Computed values

Task: estimate the r²SCAN result for NaSbTeO6 (Imma, no. 74).
Answer: ΔH_f -1.4 eV atom⁻¹

Task: estimate the r2SCAN+rVV10 result for Zn3AsICl2 (Pm, no. 6).
Answer: ΔH_f -0.8 eV atom⁻¹

Task: estimate the GGA-PBE result for Pt2Al (Fm-3m, no. 225).
Answer: ΔH_f -0.8 eV atom⁻¹
Experimentally, Pt2Al (Pmma) has a formation enthalpy of -264 kJ/mol (quoted from the de Boer 1988 and Pretorius 1991 compilations).

Task: estimate the r²SCAN result for InSnF3 (P212121, no. 19).
Answer: ΔH_f -2.2 eV atom⁻¹

Task: estimate the r²SCAN result for ThRu6P4 (P-6m2, no. 187).
Answer: ΔH_f -0.8 eV atom⁻¹

Task: estimate the r²SCAN result for ZrIrSn (F-43m, no. 216).
Answer: ΔH_f -0.8 eV atom⁻¹

Task: estimate the r²SCAN result for K2MoO4 (potassium molybdate) (P21/c, no. 14).
Answer: ΔH_f -2.3 eV atom⁻¹
Experimentally, K2MoO4 (C2/m) has a formation enthalpy of -1498.7 kJ/mol (298 K).

Q: What does r²SCAN give for half-Heusler LuPdSb (F-43m, no. 216)?
A: The ΔH_f is -1.2 eV atom⁻¹.

Task: estimate the r²SCAN result for CeNiGe (I41md, no. 109).
Answer: ΔH_f -0.7 eV atom⁻¹

Q: What does r²SCAN give for RbAu4Sn5 (P-6m2, no. 187)?
A: The ΔH_f is -0.2 eV atom⁻¹.

Task: estimate the r²SCAN result for Gd5Ni3 (P63/mcm, no. 193).
Answer: ΔH_f -0.2 eV atom⁻¹

Task: estimate the HSE06+D3 result for ScOI (scandium oxyiodide) (C2/m, no. 12).
Answer: ΔH_f -2.8 eV atom⁻¹

Q: What does r²SCAN give for UNiC2 (P4/nmm)?
A: The ΔH_f is -0.2 eV atom⁻¹.

Q: What does GGA-PBE give for D022 VNi3?
A: The ΔH_f is -0.2 eV atom⁻¹.

Task: estimate the r²SCAN result for CeNi3 (R-3m, no. 166).
Answer: ΔH_f -0.3 eV atom⁻¹

Task: estimate the r²SCAN result for YMn2Si2 (I4/mmm, no. 139).
Answer: ΔH_f -0.6 eV atom⁻¹

Task: estimate the r²SCAN result for YNiB4 (Cmmm, no. 65).
Answer: ΔH_f -0.6 eV atom⁻¹

Task: estimate the r²SCAN result for Zr9Ni8 (Immm).
Answer: ΔH_f -0.4 eV atom⁻¹

Task: estimate the r²SCAN result for ThRhSi3 (I4mm, no. 107).
Answer: ΔH_f -0.8 eV atom⁻¹

Task: estimate the r2SCAN+rVV10 result for 3R-tantalum carbosulfide.
Answer: ΔH_f -1.1 eV atom⁻¹

Task: estimate the r²SCAN result for La2Ir2Al (C2/c).
Answer: ΔH_f -0.9 eV atom⁻¹

Task: estimate the rev-vdW-DF2 result for TiTeS (P3m1, no. 156).
Answer: ΔH_f -1.1 eV atom⁻¹

Q: What does r2SCAN+rVV10 give for Pd2Ag3Au4 (Cm, no. 8)?
A: The ΔH_f is -0.1 eV atom⁻¹.

Task: estimate the r²SCAN result for CeOs2Si2 (I4/mmm).
Answer: ΔH_f -0.8 eV atom⁻¹

Task: estimate the r²SCAN result for Sc2Mo3O12 (scandium molybdate) (Pbcn, no. 60).
Answer: ΔH_f -2.7 eV atom⁻¹

Task: estimate the r2SCAN+rVV10 result for ZrNbTe4 (C2/m, no. 12).
Answer: ΔH_f -0.8 eV atom⁻¹

Q: What does r2SCAN+rVV10 give for CsLaBe4N4 (P4/mcc, no. 124)?
A: The ΔH_f is -1.0 eV atom⁻¹.

Q: What does r2SCAN+rVV10 give for Tl2BeTe2 (P-4m2, no. 115)?
A: The ΔH_f is -0.3 eV atom⁻¹.

Task: estimate the r²SCAN result for Nd2MgN2Se (P63/mmc, no. 194).
Answer: ΔH_f -1.4 eV atom⁻¹

Q: What does r²SCAN give for Li2MgOF2 (I4/mmm)?
A: The ΔH_f is -3.1 eV atom⁻¹.

Task: estimate the r2SCAN+rVV10 result for zinc-blende boron nitride.
Answer: ΔH_f -1.4 eV atom⁻¹
As measured, it has a formation enthalpy of -266.8 kJ/mol (cubic (c-BN), 298 K, fluorine combustion calorimetry).

Task: estimate the r²SCAN result for NaSrAlTeO6 (F-43m, no. 216).
Answer: ΔH_f -2.3 eV atom⁻¹